Task: estimate the DFT-PBEsol result for Hf2CoNiSi2Ge2 [Pm].
Answer: cell volume per atom 14.5 Å³ per atom

Task: estimate the SevenNet-0+D3(BJ) (machine-learned potential) result for Zr4SeS3 [C2].
Answer: cell volume per atom 18.2 Å³ per atom

Q: What does PET-OMat-S (machine-learned potential) give for the Pd-Ni compound Pd4Ni5 [I4/mmm]?
A: The cell volume per atom is 12.9 Å³ per atom.

Q: What does GAM give for AuInSTe [Cm] (remark: doubtful: this method may have relaxed the cell to another structure than the given one)?
A: The cell volume per atom is 33.0 Å³ per atom.

Q: What does DFT-PBEsol give for LuCoH3 (lutetium cobalt hydride) [Cmcm]?
A: The cell volume per atom is 8.3 Å³ per atom.

Task: estimate the DFT-PBEsol result for Mg2CdHgSe4 (magnesium cadmium mercury selenide) [Cm].
Answer: cell volume per atom 27.3 Å³ per atom

Task: estimate the DFT-r2SCAN result for hexagonal hafnium diboride.
Answer: cell volume per atom 9.9 Å³ per atom
In the lab, HfB2 (P6/mmm) shows a volume of 9.90 Å³/atom (diffraction).

Task: estimate the DFT-r2SCAN result for YbPd5 [P6/mmm].
Answer: cell volume per atom 17.6 Å³ per atom

Q: What does r2SCAN+rVV10 give for the Sr-Ni compound Sr2Ni3 [P-3m1]?
A: The cell volume per atom is 24.6 Å³ per atom.

Task: estimate the DFT-r2SCAN result for CsRhSe2 [R-3m].
Answer: cell volume per atom 25.5 Å³ per atom

Q: What does DFT-PBEsol give for CsCrVCl6 (cesium chromium vanadium chloride) [P312]?
A: The cell volume per atom is 28.8 Å³ per atom.

Q: What does DFT-PBEsol give for the La-Zn compound LaZn4 [Cmcm]?
A: The cell volume per atom is 18.8 Å³ per atom.
Experimentally, LaZn4 (Cmcm) has a volume of 20.01 Å³/atom (296 K, diffraction).

Task: estimate the DFT-r2SCAN result for VZrO4F [C2/m].
Answer: cell volume per atom 13.5 Å³ per atom

Q: What does HSE06+D3 give for Sb2SnTe5 [P1]?
A: The cell volume per atom is 39.8 Å³ per atom.

Task: estimate the EAM (force field) result for the Ag-Cu compound AgCu9 [P4/m].
Answer: cell volume per atom 12.4 Å³ per atom

Q: What does PET-MAD-S 1.6+D3(BJ) (machine-learned potential) give for GaAl2In2Sc2N7 [Cm]?
A: The cell volume per atom is 10.5 Å³ per atom.

Task: estimate the r2SCAN+rVV10 result for V8MoW3Ni4 [I4/mmm].
Answer: cell volume per atom 13.1 Å³ per atom

Q: What does SCAN give for Sr3PbO4 (strontium lead oxide) [Pm-3m]?
A: The cell volume per atom is 17.2 Å³ per atom.

Q: What does DFT-r2SCAN give for HfTiNb2Ge2 (hafnium titanium niobium germanide) [I4mm]?
A: The cell volume per atom is 17.6 Å³ per atom.

Task: estimate the PET-OMAD-S (machine-learned potential) result for Ag2GeSeTe2 [Cmc21].
Answer: cell volume per atom 28.4 Å³ per atom

Q: What does DFT-PBEsol give for Ga8S8TeSe3 [Pmm2]?
A: The cell volume per atom is 24.9 Å³ per atom.

Q: What does DFT-PBEsol give for Sr2InAuN2 [P4mm]?
A: The cell volume per atom is 18.8 Å³ per atom.

Q: What does HISS+SOC give for the Hg-Hf-Ti-Ag compound HgHfTiAg [Cmm2]?
A: The cell volume per atom is 19.1 Å³ per atom.

Q: What does DFT-HSE06 give for the Nb-V-Ru-Zn compound NbV2Ru6Zn3 [Immm]?
A: The cell volume per atom is 13.5 Å³ per atom.